{"formula": "rhombohedral CoAgCl3", "sg": "R32", "xc": "HSE", "calculated energy gap [eV]": 3.1}
{"formula": "triclinic NbAlEuKO6", "sg": "P1", "xc": "r²SCAN", "formation energy per atom [eV atom⁻¹]": -2.9}
{"formula": "EuMg(CO3)2", "sg": "R32", "xc": "r²SCAN+U, with Eu²⁺ and U = 5 eV", "energy position of the first unoccupied 4f state from r²SCAN+U [eV]": 12.6, "highest filled 4f level in r2SCAN+U [eV]": 1.9}
{"formula": "tetragonal SnHgTl2Te4", "sg": "I-42m", "xc": "r²SCAN+rVV10", "incompressibility [GPa]": 27}
{"formula": "orthorhombic AuRbS", "sg": "Cmcm", "xc": "HSEsol", "calculated minimum direct band gap [eV]": 3.00, "crystallographic density Dx [g/cm^3]": 5.89, "decomposition energy ΔEd (compound minus competing phases) [meV per atom]": -31}
{"formula": "rhombohedral YLuTlCl7", "sg": "R3", "xc": "HSE", "calculated energy gap [eV]": 5.5}
{"formula": "hexagonal AlMn2Ti2C3", "sg": "P63/mmc", "xc": "r²SCAN", "magnetic moment [Bohr magnetons per atom]": 0.0}
{"formula": "monoclinic GaSe", "sg": "C2/m", "xc": "DD-r²SCANH with spin-orbit coupling", "DD-r2SCANH minimum direct gap minus fundamental gap [eV]": 0.04}
{"formula": "tetragonal AlInNa2S4", "sg": "I-4", "xc": "r²SCAN+rVV10", "magnetic moment [Bohr magnetons per atom]": 0.0}
{"formula": "LiGeCl3", "sg": "R3c", "xc": "rev-vdW-DF2", "magnetic moment [Bohr magnetons per atom]": 0.0}
{"formula": "rhombohedral VNiCl6", "sg": "R-3", "xc": "r²SCAN+U", "average volume per atom [Å³/atom]": 21}
{"formula": "monoclinic Cr6Al7Cu7Se20", "sg": "C2", "xc": "HSE06+D3", "formation energy per atom [eV atom⁻¹]": -0.7}
{"formula": "Ti5AlSb3", "sg": "P63/mcm", "xc": "r²SCAN", "average volume per atom [Å³/atom]": 18}
{"formula": "NdRu2Ga2B", "sg": "P4/mmm", "xc": "GGA-PBE", "average volume per atom [Å³/atom]": 16}
{"formula": "orthorhombic VCuK2S4", "sg": "Fddd", "xc": "GGA-PBE", "crystallographic density Dx [g/cm^3]": 2.59, "decomposition energy ΔEd (compound minus competing phases) [meV per atom]": -22, "cohesive energy Ec [eV atom⁻¹]": 3.90}
{"formula": "tetragonal CoCs3Cl5", "sg": "I4/mcm", "xc": "r²SCAN+U", "average volume per atom [Å³/atom]": 35, "experiment": "volume 32.97 Å³/atom (diffraction)"}